Calculated properties

compound & symmetry & system & method & remark & result & observed \\
\hline
Ti2CSn MAX phase & - & Ta atom occupying a Ti lattice site, 25% Ta & PBE & - & density of states within about 0.4 eV of the Fermi energy 0.508 states/eV per atom & - \\
Cs2Rb & Fmmm, orthorhombic & - & PBEsol & - & a-axis length 7.103 angstrom; cell parameter along the b axis 7.528 angstrom; lattice constant c 22.47 angstrom; D_calc 1.942 g/cc; nearest-neighbor distance averaged over all atoms 5.070 angstrom; smallest interatomic separation 5.070 angstrom & - \\
(10-10)-oriented hexagonal rhenium diboride surface & P63/mmc, hexagonal & 7.6 Å film & r2SCAN & doubtful: it includes the strain energy of another functional's geometry & specific surface energy 3.35 J m-2 & - \\
Zr5CN4 & R-3m, rhombohedral & Hf atom occupying a Zr lattice site (site 3 of 3), 20% Hf & LDA & - & density of states within about 0.4 eV of the Fermi energy 0.294 states/eV per atom & - \\
ZrO2 & - & (101) film, about 15 Å thick & PBEsol & - & calculated energy band gap 3.61 eV & - \\
Ca2AuN & P21/m, monoclinic & neutral O interstitial, 32-atom cell, from the pure elements & MACE-MPA-0 (machine-learned potential) & - & formation energy -2.90 eV & - \\
SnGe3Se2Te2 & Pm & - & PBE & - & cell volume per atom 27.3 A^3/atom & - \\
GaTe (gallium monotelluride) & - & neutral Ga vacancy in a sheet, 36-atom cell & PBE+D3 & doubtful & workfunction 5.03 eV & - \\
(11-20)-oriented CdZnSSe surface & P3m1, trigonal & 4.1 Å film & HSE06@PBE & - & IP 6.85 eV & - \\
(010)-oriented MgZn2S3 surface & Cm, monoclinic & 17.2 Å film & PBE & - & CBM depth below vacuum 3.20 eV & - \\
PdAuSn8 & C222, orthorhombic & - & PET-OMAD-S (machine-learned potential) & - & polycrystalline shear modulus in the Voigt-Reuss-Hill approximation 12.36 GPa; E_VRH 34.75 GPa; frequency of the highest optical mode at Γ in the computed cell 157.4 cm-1; ΔH_mix relative to AuSn4 (Ccce) and PdSn4 (Ccce) -1.325 meV per atom & - \\
In2GaAlO6 & R3, rhombohedral & neutral H interstitial, 40-atom cell, from the pure elements & PBE+D3 & doubtful: it includes the strain energy of another functional's geometry & formation energy 1.18 eV & - \\
WMoS4 & Cm, monoclinic & free-standing 2D crystal, 2 layers & HSE06@PBE & - & calculated direct gap E_g,dir 2.232 eV & bulk WMoS4 (alloy, P63/mmc): smallest direct gap = 1.92 eV (80 K, reflectance) \\
Zr2CSn MAX phase & P63/mmc & - & PET-MAD-S 1.6 (machine-learned potential) & - & cell volume per atom 18.2 A^3/atom & - \\
MoReS4 & C2/m, monoclinic & free-standing 2D crystal, 2 layers & rev-vdW-DF2 & - & workfunction 4.55 eV & - \\
AgTaS3 & Cmcm & Mo substituting for Ta, 1 in 6 & r2SCAN & - & ΔE_sub 2.12 eV & - \\
In2GaSe4 & P3m1 & sheet, 1 layer & rVV10 & doubtful & workfunction 4.31 eV & - \\
(100)-oriented AuIn2 surface & P4/nmm, tetragonal & 5.3 Å film & PBE & - & workfunction 4.04 eV & - \\
K2CaC2O6 & R-3m, rhombohedral & Sr atom occupying a K lattice site, 25% Sr & LDA & - & total spin magnetic moment of the cell 1.002 μ_B; maximum spin magnetic moment on a single atom 0.146 μ_B & - \\
Ti4CoIr3Sb4 & P-43m & - & PBEsol & - & average electron effective mass 0.64 m₀ & - \\
SnGeSiN4 & Imma, orthorhombic & Sb atom occupying a Ge lattice site, 1 in 4 & r2SCAN & doubtful & ΔE_sub 2.79 eV & - \\
(0001)-oriented InGaO3 surface & R-3, rhombohedral & 4.7 Å film & PBE+D3(BJ) & - & IP 5.34 eV & - \\
GeSiO4 & P-421m & (100) surface, 8.5 Å film & LDA & - & IP 8.71 eV & - \\
Mn2ZnTe3 & P-3m1, trigonal & neutral Mn-on-Te antisite (next to 3 Mn and 3 Zn), 24-atom cell, from the pure elements & PBE & doubtful: it includes the strain energy of another functional's geometry & formation energy 1.87 eV & - \\
MgZn2O3 & P2/m, monoclinic & neutral H interstitial, 48-atom cell, from the pure elements & r2SCAN & doubtful: it includes the strain energy of another functional's geometry & formation energy 2.22 eV & - \\
Si7P & Amm2, orthorhombic & middle pair & PET-OMAD-S (machine-learned potential) & - & energy change ΔE on forming the pair from isolated defects 0.273 eV & - \\
InAlO3 & R32, rhombohedral & - & WC & - & average electron effective mass 0.26 m₀ & - \\
Sn2Ge3 & Cm, monoclinic & Al atom occupying a Ge lattice site (site 6 of 6), 1 in 18 & r2SCAN & - & density of states within about 0.4 eV of the Fermi energy 0.118 states/eV per atom & - \\
VTiCN & R3m, rhombohedral & Fe atom occupying a Ti lattice site, 1 in 7 & PBEsol & - & ΔE_sub 3.85 eV & - \\
(11-20)-oriented SnGe2SeTe2 surface & P3m1, trigonal & 6.3 Å film & PBEsol & - & CBM depth below vacuum 4.31 eV & - \\
Ge3Si & P-1, triclinic & neutral H interstitial, 32-atom cell & PBEsol & doubtful & total spin magnetic moment of the cell 0.323 μ_B; maximum spin magnetic moment on a single atom 0.027 μ_B & - \\
Nb (columbium) & - & (111)-oriented surface, 4.7 Å film & LDA & - & workfunction 3.97 eV & work function = 4.37 eV (single crystal, (111) face, recommended from several methods) \\